{"formula": "fcc strontium", "xc": "SevenNet-l3i5 (machine-learned potential)", "speed of sound (longitudinal, polycrystalline) [km s⁻¹]": 2.679, "v_t (polycrystal) [km s⁻¹]": 1.595, "Debye temperature from elastic constants [K]": 138.4, "lab value": "longitudinal speed of sound 2780 m/s (α (Cu type, fcc)), transverse speed of sound 1530 m/s (fcc, 298 K), Debye temperature 148 K (calorimetric, low temperature)"}
{"formula": "GaAs (gallium arsenide)", "xc": "GGA-PBEsol", "speed of sound (longitudinal, polycrystalline) [km s⁻¹]": 4.933, "v_t (polycrystal) [km s⁻¹]": 2.832, "Debye temperature from elastic constants [K]": 329.2, "lab value": "longitudinal speed of sound 5.24 km/s, transverse speed of sound 3.35 km/s (300 K), Debye temperature 345 K (cubic, 300 K)"}
{"formula": "Nb (niobium)", "xc": "GGA-PBEsol", "speed of sound (longitudinal, polycrystalline) [km s⁻¹]": 5.068, "v_t (polycrystal) [km s⁻¹]": 1.929, "Debye temperature from elastic constants [K]": 251.2, "lab value": "longitudinal speed of sound 4.92 km/s (polycrystal, 293 K), transverse speed of sound 2100 m/s (bcc), Debye temperature 275 K (compiled low-temperature limit)"}
{"formula": "half-Heusler ScPtSb", "sg": "F-43m", "xc": "MACE-MPA-0 (machine-learned potential)", "speed of sound (longitudinal, polycrystalline) [km s⁻¹]": 4.413, "v_t (polycrystal) [km s⁻¹]": 2.323, "Debye temperature from elastic constants [K]": 277.7}